{"compound": "TiAg", "space_group": "Pm3̄m", "method": "MACE-MPA-0 (machine-learned potential)", "volume [Å³/atom]": 18, "experiment": "TiAg (P4/mmm): volume = 17.17 Å³/atom (diffraction)"}
{"compound": "WMoO₆", "space_group": "P4/mmm", "system": "at 9 GPa", "method": "PBE", "lattice constant a [Å]": 5.344, "lattice constant c [Å]": 3.779, "density [g/cm³]": 5.781, "mean distance to the nearest neighbour [Å]": 1.886, "shortest distance from W to its first shell of neighbours [Å]": 1.890, "longest distance from W to its first shell of neighbours [Å]": 1.895}
{"compound": "MnNi₃", "space_group": "Pm3̄m", "system": "-1.6% biaxial strain in the (110) plane", "method": "LDA", "remark": "doubtful", "net magnetic moment [μB/atom]": 0.9, "experiment": "unstrained Ni0.75Mn0.25 (Pm-3m): saturation moment per atom = 1.02 μB (atomically ordered)"}
{"compound": "delta-TaN", "space_group": "Fm3̄m", "method": "rev-vdW-DF2", "calculated band gap [eV]": 0.0, "experiment": "band gap = 0 eV (NaCl type, a metal, no gap)"}
{"compound": "IrMoO5", "space_group": "Amm2", "system": "+1.5% biaxial strain in the (001) plane", "method": "PBE", "volume [Å³/atom]": 14}
{"compound": "sillimanite (Al2SiO5)", "space_group": "Pnma", "system": "-0.8% biaxial strain in the (100) plane", "method": "MACE-MPA-0 (machine-learned potential)", "volume [Å³/atom]": 11, "experiment": "unstrained Al2SiO5 (Pnma): volume = 10.37 Å³/atom (diffraction)"}
{"compound": "Al₃As₂Sb", "space_group": "P3m1", "method": "PBEsol", "elastic Debye temperature [K]": 338.3, "hole mass (harmonic mean over directions) [m_e]": 0.228}
{"compound": "Al₂Ni", "space_group": "P3̄m1", "method": "PBEsol", "lowest optical phonon at the zone centre (negative if imaginary) [cm⁻¹]": 170.1}
{"compound": "fluorite-type CoSi2", "space_group": "Fm-3m", "system": "at 12 GPa", "method": "PBE", "remark": "without LO-TO splitting", "highest zone-center phonon frequency [cm-1]": 369}
{"compound": "B2 ScPt", "method": "PBE", "lattice constant a [Å]": 3.303, "density [g/cm³]": 11.06, "mean distance to the nearest neighbour [Å]": 2.861, "experiment": "a = 3.268 Å (CsCl type)"}
{"compound": "FeNiO3", "space_group": "R-3", "system": "+2% biaxial strain in the (10-10) plane, other dimensions held", "method": "PBE", "mean distance to the nearest neighbour [Å]": 1.912, "shortest distance from Fe to its first shell of neighbours [Å]": 1.891, "longest distance from Fe to its first shell of neighbours [Å]": 1.949}
{"compound": "Co₂Pt₂SiGe", "space_group": "P6̄m2", "method": "PBEsol", "density [g/cm³]": 12.97, "mean distance to the nearest neighbour [Å]": 2.450, "lattice constant a [Å]": 4.132, "lattice constant c [Å]": 5.270, "mean distance from the Pt site to its 11 nearest neighbours [Å]": 2.616}